Computed values

Task: estimate the DFT (PBEsol) result for B5AlP4As2 [Cm].
Answer: mean distance between the boron site and the 4 closest atoms 2.028 Å

Task: estimate the rigid-ion Morse (force field) result for zircon-type ZrSiO₄ (+1.5% biaxial strain in the (100) plane).
Answer: volume 11.2 Å³ per atom
Experimentally, unstrained ZrSiO4 (I41/amd) has a volume of 10.91 Å³/atom (diffraction).

Q: What does DFT-LDA give for Pb₃SO₆ [Cmcm, No. 63]?
A: The electron effective mass is 0.69 m0.

Q: What does PBE+D3(BJ) give for Na₂LiSbI₆ [P4/m, No. 83]?
A: The enthalpy of formation is -1.06 eV per atom.

Task: estimate the DFT (PBEsol) result for marcasite-type ruthenium diphosphide [Pnnm, No. 58] (-3% biaxial strain in the (100) plane) (remark: without LO-TO splitting).
Answer: maximum zone-center phonon frequency (no LO-TO splitting) 536 cm-1

Q: What does DFT-LDA give for HfZrN₂ [R-3m, No. 166]?
A: The enthalpy of formation is -2.21 eV per atom.

Q: What does DFT (PBE) give for GeSi3C3Sn [P3m1] (+2.4% biaxial strain in the (11-20) plane)?
A: The cell parameter a is 3.430 Å, the length of lattice vector c is 11.86 Å, the ρ_calc is 4.363 g/cm³, the mean NN distance is 2.020 Å, the shortest Sn nearest-neighbour distance is 2.142 Å and the distance from Sn to its farthest first-shell neighbor is 2.301 Å.

Task: estimate the PBE0@PBE result for Ga₂InN₃ [R3, No. 146] (+1.2% biaxial strain in the (0001) plane).
Answer: theoretical bandgap energy 2.32 eV

Task: estimate the revTPSS result for molybdenum mononitride [P6₃/mmc, No. 194].
Answer: theoretical bandgap energy 0.00 eV
When MoN (P63mc) is measured, the band gap is 0 eV (a metal, no gap).

Q: What does PET-MAD-S 1.6 (machine-learned potential) give for SnSiO4 [F-43m]?
A: The volume is 22.2 Å³ per atom.

Q: What does DFT (PBEsol) give for a nanosheet of elemental phosphorus?
A: The electron affinity is 4.22 eV.

Q: What does PET-OMAD-S (machine-learned potential) give for GeSb2Se2Te2 [Pmm2]?
A: The enthalpy of formation is -0.07 eV per atom.

Q: What does DFT (PBE) give for TiVGeSi3 [C2]?
A: The cell parameter a is 4.758 Å, the lattice parameter b is 8.238 Å, the length of lattice vector c is 4.880 Å, the ρ_calc is 5.080 g/cm³, the mean NN distance is 2.527 Å and the lattice parameter β (conventional cell) is 119.1 °.

Task: estimate the DFT (PBE) result for fcc elemental iron [Fm-3m, No. 225] (remark: not the ground state).
Answer: incompressibility 210 GPa
In experiments on it, the bulk modulus is 127 GPa (fcc, zero-pressure term of linear pressure fit, synchrotron X-ray diffraction).

Task: estimate the PBE+U result for AlCrSr₃O₆ [R-3c, No. 167].
Answer: cell parameter a 9.707 Å and length of lattice vector c 10.72 Å

Q: What does optB86b-vdW give for TiGe2 [I4/mmm]?
A: The enthalpy of formation is -0.29 eV per atom.

Q: What does GLLB-SC give for Al₂GaN₃ [P3m1, No. 156]?
A: The mh* (harmonic average over directions) is 0.753 m0.

Task: estimate the DFT (PBEsol) result for PbSnSe₂ [R-3m, No. 166] (-2.4% biaxial strain in the (10-10) plane).
Answer: softest optical mode frequency at q = 0 (negative if unstable) 44.04 cm-1

Task: estimate the PBE+D3(BJ) result for TaMoS4 [P-6m2].
Answer: N(E) within ~0.2 eV of EF 0.388 states/eV per atom

Q: What does GFN1-xTB (tight binding) give for Al₃Ga₃As₅Sb [P3m1, No. 156] (+2% biaxial strain in the (0001) plane, other dimensions held) (remark: without LO-TO splitting)?
A: The maximum zone-center phonon frequency (no LO-TO splitting) is 335 cm-1.

Task: estimate the DFT (PBE) result for a nanosheet of Sn₂ZrS₅Se.
Answer: electron affinity 5.77 eV

Q: What does DFT (PBE) give for MnIr [P4/mmm, No. 123] (-3% uniaxial strain along [110])?
A: The N(E) within ~0.2 eV of EF is 0.907 states/eV per atom, the average vF is 5.166 10⁵ m/s and the near-EF spin polarization is 15.86 %.

Task: estimate the SevenNet-l3i5 (machine-learned potential) result for AlIn₃Cu₄O₈ [C2/m, No. 12] (+1.5% biaxial strain in the (001) plane).
Answer: strain energy 4.287 meV atom⁻¹ and direction-averaged in-plane stress σip (positive for tension) 3.458 GPa

Q: What does DFT (PBE) give for HgZn6O7 [C2/m]?
A: The mean distance between the mercury site and the 6 closest atoms is 2.472 Å.